First-principles data

Ir3Si (I4/mcm) by DFT (PBEsol) -> volume 14 Å³ per atom
tetragonal LiAgAl2Se4 (No. 82) by DFT (r2SCAN) -> volume 24 Å³ per atom
cubic Dy2O3 (No. 206) by r²SCAN+rVV10 -> volume 15 Å³ per atom [measured: volume = 15.01 Å³/atom (diffraction)]
orthorhombic CsEr3Se5 (No. 62) by HSEsol -> volume 30 Å³ per atom
rhombohedral Ti7Al6 (No. 166) by DFT (r2SCAN) -> volume 16 Å³ per atom
monoclinic La4MgMo2O12 (No. 12) by r²SCAN+U -> volume 15 Å³ per atom
orthorhombic AcAu3Ga2 (No. 62) by DFT (r2SCAN) -> volume 21 Å³ per atom
orthorhombic ZrGeTe3 (No. 62) by HSE06+D3 -> volume 30 Å³ per atom
Ti8N5 (R-3m) by DFT (r2SCAN) -> volume 11 Å³ per atom
BiSc3Te2 (P-3m1) by r²SCAN+rVV10 -> volume 26 Å³ per atom
tetragonal Mn2Sb by DFT (r2SCAN) -> volume 19 Å³ per atom [measured: volume = 18.17 Å³/atom (diffraction)]
tetragonal ordered Mg0.25Zn0.75Te (No. 121) by r²SCANh -> volume 30 Å³ per atom